DFT results

Within PET-MAD-S 1.6 (machine-learned potential), Hg (space group P6/mmm) (+1.6% uniaxial strain along [0001]) is found to have a volume of 27.4 Å³ per atom. In experiments on unstrained Hg (P21/c), the volume is 45.13 Å³/atom (diffraction).

LiCrAsI (space group P3m1) was studied in MACE-MPA-0 (machine-learned potential), where its volume equals 22.4 Å³ per atom.